{"formula": "ScTaO4", "sg": "P-4m2", "case": "2 GPa", "xc": "GW (G₀W₀@PBE)", "calculated lowest direct bandgap [eV]": 4.283}
{"formula": "Mg2CdZn3O6", "sg": "P3m1", "case": "(11-20) biaxial strain, ε = +1%", "xc": "MACE-MPA-0 (machine-learned potential)", "strain energy per atom [meV/atom]": 1.815, "average in-plane stress (tensile positive) [GPa]": 2.723}
{"formula": "MoVS3Se", "sg": "P3m1", "xc": "r2SCAN+rVV10", "net magnetization [μ_B/atom]": 0.2}
{"formula": "LaGdO2S", "sg": "P3m1", "case": "-1.5% uniaxial strain along [11-20]", "xc": "PBE", "max. atomic spin moment ms [Bohr magnetons]": 6.773, "strain energy per atom [meV/atom]": 1.729, "uniaxial stress (tension positive) [GPa]": -1.885}
{"formula": "double perovskite Cs2AgInF6", "xc": "PBEsol", "volume per atom [Å^3/atom]": 18}
{"formula": "RbKTe3", "sg": "Cmc21", "xc": "PBEsol", "heat of formation [eV per atom]": -0.7}
{"formula": "InGaZnO4", "sg": "R3m", "xc": "PBEsol", "remark": "doubtful", "average high-frequency dielectric constant": 4.589, "mean long-wavelength refractive index": 2.142, "observed": "InGaZnO4 (phase not stated): electronic permittivity 3.6"}
{"formula": "WMoTe4", "sg": "P-6m2", "xc": "optB88-vdW", "lowest zone-center optical phonon frequency (negative if imaginary) [cm-1]": 20.05}
{"formula": "CrO3", "sg": "Ama2", "case": "+0.75% uniaxial deformation along [001]", "xc": "r2SCAN", "calculated band-gap energy [eV]": 2.1, "observed": "unstrained CrO3 (Ama2): optical gap 2.0 eV (crystalline)"}
{"formula": "ordered Sn0.5Ge0.5Se", "sg": "P21/m", "xc": "SCAN", "calculated band-gap energy [eV]": 0.7}
{"formula": "Ag6STeI2", "sg": "C2", "case": "-0.75% uniaxial strain along [001]", "xc": "PBE", "distance from silver to the furthest atom in its first coordination sphere [Å]": 3.056, "mean transverse strain ε_trans [%]": 0.359}
{"formula": "B2 CoFe", "sg": "Pm-3m", "xc": "PBE", "net magnetization [μ_B/atom]": 2.3, "observed": "saturation moment per atom 2.35 μB (CuZn type, 0 K, ordered state)"}
{"formula": "Y2Pt8GaAl", "sg": "Cmmm", "xc": "PET-OMat-S (machine-learned potential)", "heat of formation [eV per atom]": -0.9}
{"formula": "ordered Ge1.5Sn1.5N4", "sg": "R-3m", "xc": "PBEsol", "volume per atom [Å^3/atom]": 12}
{"formula": "Ga3AlAs4", "sg": "Pmm2", "case": "+3% uniaxial strain along [100], other dimensions held", "xc": "GFN1-xTB (tight binding)", "strain energy per atom [meV/atom]": 5.782, "uniaxial stress (tension positive) [GPa]": 2.647}
{"formula": "Sr2TiSnO6", "sg": "P4/m", "case": "-1.5% biaxial strain in the (110) plane", "xc": "rigid-ion Morse (force field)", "remark": "doubtful", "volume per atom [Å^3/atom]": 13}
{"formula": "SbB3N4", "sg": "P-6m2", "case": "lattice parameters set to AlB3N4 values", "xc": "GFN1-xTB (tight binding)", "remark": "doubtful: it relaxed to a cell whose proportions differ from the given one's by over 8%", "D(E) averaged from about 0.2 eV below to about 0.2 eV above EF [states/eV per atom]": 0.129}
{"formula": "AsAl3B2N6", "sg": "P3m1", "xc": "rev-vdW-DF2", "volume per atom [Å^3/atom]": 10}
{"formula": "wurtzite CdO", "sg": "P63mc", "xc": "PBE", "volume per atom [Å^3/atom]": 17, "observed": "CdO (Fm-3m): volume 12.95 Å³/atom (diffraction)"}
{"formula": "ordered GaSe0.25S0.75", "sg": "P3m1", "case": "(0001) biaxial strain, ε = -1.6%", "xc": "HSE06@PBE", "calculated band-gap energy [eV]": 2.2}
{"formula": "ScNbH2", "sg": "Pmmm", "case": "uniaxial ε_[100] = +2.4%, ε⊥ = 0", "xc": "PBE", "remark": "doubtful", "mean Fermi velocity ⟨vF⟩ [10⁵ m/s]": 3.043}
{"formula": "Mg5LaY4", "sg": "P4/mmm", "case": "-1% uniaxial strain along [100]", "xc": "PBE", "volume per atom [Å^3/atom]": 28}
{"formula": "VHfSSe3", "sg": "P3m1", "case": "no spin", "xc": "LDA", "remark": "doubtful: it includes the strain energy of another functional's geometry", "total energy referenced to the ferromagnetically initialised calculation [meV per V atom]": -0.19}
{"formula": "InB3N4", "sg": "C2/m", "xc": "r2SCAN+D3(BJ)", "volume per atom [Å^3/atom]": 10}